Simulation summary

At the LDA level, tetragonal ZnBaRb$_2$F$_6$ (P4/mmm) shows a second-order elastic constant C$_{33}$ of 128.2 GPa and a second-order elastic constant C$_{44}$ of 2.26 GPa.
In the lab, unstrained GaAs (cubic, F-43m) shows a density of 5.32 g/cm³ (298 K). According to PBE, zinc-blende GaAs ((001)-plane biaxial strain: -2%) has a crystallographic density D$_x$ of 5.124 g/cm3, an avg. NN distance r$_{NN}$ of 2.479 Å, a shortest As–X distance (X in the first shell) of 2.479 Å, a d$_{max}$ from As to its first coordination shell of 2.479 Å and a relative change in the (001) interplanar spacing of 1.734 %.
According to SevenNet-0 (machine-learned potential), rhombohedral FeRuSc$_2$O$_6$ (R3) has a bulk modulus B$_0$ of 147 GPa.
According to PBEsol, monoclinic ordered WGe$_{0.5}$Si$_{1.5}$ (Pm) (under uniaxial strain of -1.5% in the [001] direction) has a mean atomic volume of 13.6 Å^3/atom.
At the LDA level, trigonal Al$_2$NP (P3m1) (remark: without LO-TO splitting) shows a highest phonon wavenumber at q = 0 (without LO–TO splitting) of 651 cm⁻¹.
In the lab, PdLa2O4 (I4/mmm) shows a volume of 14.82 Å³/atom (diffraction). According to SCAN, T′-PdLa$_2$O$_4$ (I4/mmm) has a mean atomic volume of 14.7 Å^3/atom.
At the PBEsol level, TiRuO4 (Pmn21) (-2.25% uniaxial strain along [001], other dimensions held) shows an avg. NN distance r$_{NN}$ of 1.929 Å, a shortest O–X distance (X in the first shell) of 1.895 Å and a d$_{max}$ from O to its first coordination shell of 1.964 Å.
Experimentally, LuMg (Pm-3m) has a volume of 25.89 Å³/atom (diffraction). According to PBEsol, B2 LuMg has a mean atomic volume of 24.9 Å^3/atom.
At the PBE+U level, monoclinic MnCoSm$_2$O$_6$ (P2$_1$/c) shows a formation energy per atom of -2.83 eV per atom.
According to r²SCAN+rVV10, cubic TiSc$_3$N$_4$ (Pm$\bar{3}$m) (at the lattice parameters of YSc$_3$N$_4$) has a net spin moment of 0.03 μB per atom.
When unstrained GaAgO2 (β, cristobalite type) is measured, the band gap is 2.18 eV. At the HSE06@PBE level, 2H-GaAgO$_2$ ((0001)-plane biaxial strain: -1.2%) shows a calculated bandgap energy of 1.78 eV.
At the LDA level, SnCd2Se2Te (P3m1) shows a density of electronic states g(E) within roughly 0.2 eV on either side of the Fermi level of 0.134 states/eV per atom.
According to revTPSS, orthorhombic AlBN$_2$ (Pmma) has a calculated bandgap energy of 2.35 eV.
At the PBE level, Mg5Al (P2/m) shows a mean atomic volume of 21.7 Å^3/atom.
According to r2SCAN, Sr3AgVO6 (R-3c) has a net spin moment of 0.00 μB per atom.
According to PET-OMAD-S (machine-learned potential), monoclinic ordered Hf$_{0.5}$Zr$_{0.5}$N (C2/m) (under uniaxial strain of +3% in the [100] direction) has a mean atomic volume of 11.7 Å^3/atom.
According to Stillinger-Weber (force field), trigonal Hg$_4$S$_2$SeTe (P3m1) has a VRH shear modulus G of 17.96 GPa, a Young's modulus E in the Hill approximation of 48.55 GPa, a second-order elastic constant C$_{11}$ of 76.49 GPa, a second-order elastic constant C$_{12}$ of 43.16 GPa, a second-order elastic constant C$_{13}$ of 41.08 GPa and a second-order elastic constant C$_{33}$ of 88.12 GPa.
At the LDA level, an ultrathin sheet of GaAgSSe shows a density of electronic states g(E) within roughly 0.2 eV on either side of the Fermi level of 0.655 states/eV per atom.
According to PBE, rhombohedral Sc$_3$AsS$_3$ (R3m) (at the lattice parameters of Tl$_3$AsS$_3$) has a calculated smallest direct gap of 0.570 eV.
At the PBE0@PBE level, monoclinic AgAsO$_3$ (C2/c) (shear strain of +5.4% between the [100] and [010] directions) shows a calculated bandgap energy of 2.97 eV.
According to MACE-MPA-0 (machine-learned potential), HfZr2Nb2N5 (R3m) (remark: without LO-TO splitting) has a highest phonon wavenumber at q = 0 (without LO–TO splitting) of 483 cm⁻¹.
According to SevenNet-0 (machine-learned potential), hcp Cu (P6$_3$/mmc) ((0001)-plane biaxial strain: +1.6%, cell clamped out of plane) has a frequency of the lowest Γ-point optical mode (negative values denote imaginary frequencies) of 101.3 cm⁻¹.
According to PBE, rhombohedral ordered Sn$_{0.2}$Si$_{0.8}$C (R3m) (shear strain of +2.25% between the [1$\bar{1}$00] and [0001] directions) has an avg. NN distance r$_{NN}$ of 1.910 Å, a shortest Sn–X distance (X in the first shell) of 2.058 Å and a d$_{max}$ from Sn to its first coordination shell of 2.215 Å.
At the MACE-MPA-0 (machine-learned potential) level, cubic MnSe$_2$ (Pa$\bar{3}$) ((001)-plane biaxial strain: +2%) (remark: not the ground state) shows an E$_{strain}$ of 5.699 meV/atom and an avg. in-plane stress (+ = tension) of 2.268 GPa.